{"compound": "HfFe2AlSb", "space_group": "P4mm", "system": "on the lattice of HfFe2InSb", "method": "DFT-PBE", "DOS within ~0.4 eV of E_F [states/eV per atom]": 0.729, "max. atomic spin moment m_s [μ_B]": 2.628}
{"compound": "CrSb2", "space_group": "Fdd2", "method": "DFT-PBE", "net spin moment [Bohr magnetons per atom]": 0.0, "experiment": "CrSb2 (I4/mcm): saturation moment per atom 0.4 μB (saturation moment)"}
{"compound": "TaNb₃Se₈", "space_group": "Cmmm", "method": "DFT-PBE", "remark": "doubtful: it includes the strain energy of another functional's geometry", "formation enthalpy [eV atom⁻¹]": -0.6}
{"compound": "PbSi₃Ge₄", "space_group": "P3m1", "method": "DFT-PBE", "formation enthalpy [eV atom⁻¹]": 0.2}
{"compound": "BiInGa₂O₆", "space_group": "P3̄m1", "method": "DFT-r2SCAN", "remark": "doubtful: it includes the strain energy of another functional's geometry", "formation enthalpy [eV atom⁻¹]": -1.8}
{"compound": "Cd₅HgS₃Te₃", "space_group": "P3m1", "method": "B3LYP", "calculated E_gap [eV]": 0.7}
{"compound": "In₂YAlN₄", "space_group": "Cm", "method": "PET-MAD-S 1.6 (machine-learned potential)", "shear modulus (VRH average) [GPa]": 51.43, "Hill-averaged Young's modulus [GPa]": 137.3, "ν_H": 0.334, "longitudinal sound velocity v_l (polycrystalline) [km/s]": 6.043, "isotropic aggregate V_S [km/s]": 3.014, "Debye temperature from elastic wave velocities [K]": 410.8}
{"compound": "CdZnSn2O6", "space_group": "R3", "method": "HSE06@PBE", "calculated E_gap [eV]": 2.9}
{"compound": "GeSSe", "space_group": "P3m1", "method": "PET-MAD-S 1.6+D3(BJ) (machine-learned potential)", "bulk modulus [GPa]": 40}
{"compound": "NaLiAl₂O₄", "space_group": "Pc", "method": "DFT-PBE", "cell volume per atom [Å3/atom]": 12}
{"compound": "InBiNi₂O₆", "space_group": "R3", "method": "DFT-r2SCAN", "cell volume per atom [Å3/atom]": 11}
{"compound": "In2PAs", "space_group": "C2", "method": "PET-MAD-S 1.6 (machine-learned potential)", "bulk modulus [GPa]": 60}
{"compound": "Hf3SnO8", "space_group": "I-42m", "method": "HSE06@PBE", "calculated E_gap [eV]": 5.2}
{"compound": "InGaPSb", "space_group": "Pmm2", "system": "-2.4% biaxial strain in the (100) plane", "method": "DFT-PBE", "remark": "without LO-TO splitting", "top zone-centre optical mode [1/cm]": 300}
{"compound": "Ca₂ZnN₂", "space_group": "I4/mmm", "system": "lattice fixed to that of Sr₂ZnN₂", "method": "DFT-PBEsol", "remark": "without LO-TO splitting", "top zone-centre optical mode [1/cm]": 632}
{"compound": "Na2LiClBr2", "space_group": "P3m1", "system": "-3% biaxial strain in the (0001) plane", "method": "PET-OMat-S (machine-learned potential)", "elastic strain energy [meV per atom]": 6.293, "mean in-plane stress (negative in compression) [GPa]": -1.465}
{"compound": "Co₂HfSi₂", "space_group": "I4/mmm", "method": "DFT-r2SCAN", "cell volume per atom [Å3/atom]": 13}
{"compound": "In₄Cl₃Br", "space_group": "P4/mmm", "system": "pressurized to 1.5 GPa", "method": "DFT-PBEsol", "calculated E_gap [eV]": 0.6}
{"compound": "Zr₂Ti₃N₅", "space_group": "I4/mmm", "method": "revPBE", "DOS within ~0.2 eV of E_F [states/eV per atom]": 0.418}
{"compound": "Ba2FeNbO6", "space_group": "P4/mmm", "method": "HSEsol", "remark": "not the ground state", "max. atomic spin moment m_s [μ_B]": 4.019}
{"compound": "YScInN₃", "space_group": "P3̄m1", "system": "P3̄m1-type order, 0% pairs of dissimilar atoms", "method": "DFT (LDA)", "remark": "doubtful: it includes the strain energy of another functional's geometry", "ΔE vs. P3m1 order [meV per atom]": -0.460}
{"compound": "Pb₂ZrTiO₆", "space_group": "Pmm2", "system": "+1.5% biaxial strain parallel to (010)", "method": "GW (G0W0 from PBE)", "calculated smallest direct gap [eV]": 3.622}
{"compound": "PbSiC2", "space_group": "R3m", "method": "SevenNet-l3i5 (machine-learned potential)", "cell volume per atom [Å3/atom]": 14}
{"compound": "FeCO₃", "space_group": "R3̄c", "system": "pressurized to 5 GPa", "method": "DFT-PBEsol", "cell volume per atom [Å3/atom]": 9, "experiment": "FeCO3 (R-3c) at ambient pressure: volume 9.77 Å³/atom (diffraction)"}
{"compound": "Bi₂S₃", "space_group": "R3̄m", "system": "-0.75% biaxial strain parallel to (0001)", "method": "rev-vdW-DF2", "cell volume per atom [Å3/atom]": 26, "experiment": "unstrained Bi2S3 (Pnma): volume 25.11 Å³/atom (diffraction)"}
{"compound": "Mg₄Zn₃O₇", "space_group": "R3̄m", "method": "DFT-PBE", "formation enthalpy [eV atom⁻¹]": -2.1}
{"compound": "berlinite AlPO4", "space_group": "P3221", "system": "+6.75% shear strain between [0001] and [11-20]", "method": "DFT-PBE", "direction-averaged hole mass m_h (harmonic mean) [m0]": 3.040, "elastic strain energy [meV per atom]": 7.730, "shear stress τ [GPa]": 2.573}
{"compound": "SnSi₇Ge₈", "space_group": "P4̄m2", "system": "pressurized to 2 GPa", "method": "LAK", "cell volume per atom [Å3/atom]": 23}
{"compound": "MgHg₂ZnO₄", "space_group": "Pmmm", "method": "DFT-r2SCAN", "cell volume per atom [Å3/atom]": 13}
{"compound": "Sc₂Ti₂O₇", "space_group": "Fd3̄m", "method": "DFT-r2SCAN", "crystal density [g/cc]": 4.177, "mean NN distance [Å]": 1.987, "a-axis length [Å]": 9.818, "average Sc-site bond length (8 nearest neighbors) [Å]": 2.301}
{"compound": "zinc-blende InSb", "space_group": "F4̄3m", "method": "DFT-PBEsol", "shear modulus (VRH average) [GPa]": 20.15, "Hill-averaged Young's modulus [GPa]": 52.18, "C11 [GPa]": 60.66, "C12 [GPa]": 33.29, "C44 [GPa]": 26.11, "ν_H": 0.295, "experiment": "shear modulus 22.1 GPa (isotropic average of measured elastic constants), Young's modulus 61.9 GPa (zincblende, isotropic polycrystal average), C11 67.2 GPa (single crystal, 298 K, adiabatic), C12 36.7 GPa (single crystal, 298 K, adiabatic), C44 30.2 GPa (single crystal, 300 K), Poisson's ratio 0.27 (sphalerite)"}
{"compound": "CrMoO6", "space_group": "P21/m", "method": "DFT-PBE", "calculated E_gap [eV]": 1.4}